First-principles data

r²SCAN run on CaNa10Si12 (space group I-43m, no. 217) finished: mean atomic volume = 22.7 Å^3/atom
r2SCAN+U run on Ce3Rb2O6 (space group C2/m, no. 12) finished: mean atomic volume = 20.5 Å^3/atom
r²SCAN run on MoNb6Ta2 (space group P-1, no. 2) finished: mean atomic volume = 17.7 Å^3/atom
r²SCAN run on InRhAu2 (space group P4/mmm, no. 123) finished: mean atomic volume = 17.0 Å^3/atom
r²SCAN run on Mg15Si (space group P-6m2, no. 187) finished: mean atomic volume = 21.8 Å^3/atom
r²SCAN run on Al2Sr3 (space group Cmmm, no. 65) finished: mean atomic volume = 38.4 Å^3/atom
r²SCAN run on Ni8Fe4Y (space group I4/mmm, no. 139) finished: mean atomic volume = 12.4 Å^3/atom
r²SCAN run on CaCrNpO6 (space group C2/c) finished: mean atomic volume = 13.3 Å^3/atom
r²SCAN run on MnK3O3Se (space group R3c, no. 161) finished: mean atomic volume = 21.9 Å^3/atom
r2SCAN+rVV10 run on IrPt5Se12 (space group C2/m, no. 12) finished: mean atomic volume = 21.3 Å^3/atom
r²SCAN run on TiSc5C4 (space group C2/m, no. 12) finished: mean atomic volume = 14.9 Å^3/atom
r²SCAN run on ZrPdSi (space group Pnma) finished: mean atomic volume = 16.4 Å^3/atom
r²SCAN run on Pd2LiO4 (space group Imma, no. 74) finished: mean atomic volume = 11.4 Å^3/atom
r2SCAN+rVV10 run on La5SbSe4 (space group Immm, no. 71) finished: mean atomic volume = 29.4 Å^3/atom
r2SCAN+U+rVV10 run on TiLiI4 (space group P2/m, no. 10) finished: mean atomic volume = 33.0 Å^3/atom
r²SCAN run on CuTbSi (space group P6_3/mmc, no. 194) finished: mean atomic volume = 18.7 Å^3/atom
r²SCAN run on Sn2MnSc6 (space group P-62m, no. 189) finished: mean atomic volume = 23.0 Å^3/atom
r²SCAN run on BaNa2P2O7 (space group R32, no. 155) finished: mean atomic volume = 16.8 Å^3/atom
r2SCAN+rVV10 run on TcAg2Br6 (space group R-3, no. 148) finished: mean atomic volume = 26.7 Å^3/atom
r²SCAN run on Au4Mg5Ge (space group P4/mmm, no. 123) finished: mean atomic volume = 17.8 Å^3/atom
r²SCAN run on GaMg2Ge (space group Amm2, no. 38) finished: mean atomic volume = 19.7 Å^3/atom
r2SCAN+rVV10 run on TcIBr3 (space group Cc) finished: mean atomic volume = 30.9 Å^3/atom
r²SCAN run on Ga3PtY3 (space group C2/m, no. 12) finished: mean atomic volume = 22.1 Å^3/atom
r²SCAN run on Pt2Rh9Ru (space group P4/mmm, no. 123) finished: mean atomic volume = 13.9 Å^3/atom
r2SCAN+rVV10 run on C17H17NO3 (space group P2_1/m, no. 11) finished: mean atomic volume = 8.7 Å^3/atom
r2SCAN+rVV10 run on Tl3Na2KBr6 (space group C2/m, no. 12) finished: mean atomic volume = 32.2 Å^3/atom
r²SCAN run on RhCuSr2O5 (space group Cmc2_1, no. 36) finished: mean atomic volume = 12.9 Å^3/atom
r2SCAN+U run on Cs2LiCoO4 (space group Fddd) finished: mean atomic volume = 19.7 Å^3/atom
r2SCAN+U run on Sr2MnO6H6 (space group P2_1/c, no. 14) finished: mean atomic volume = 9.9 Å^3/atom [experiment: volume = 9.65 Å³/atom (298 K, diffraction)]
r²SCAN run on BaPH (space group R3m) finished: mean atomic volume = 24.9 Å^3/atom
r²SCAN run on RhFeLaGe2 (space group I-4m2, no. 119) finished: mean atomic volume = 18.6 Å^3/atom
r²SCAN run on CdAgNaF4 (space group Imma, no. 74) finished: mean atomic volume = 15.7 Å^3/atom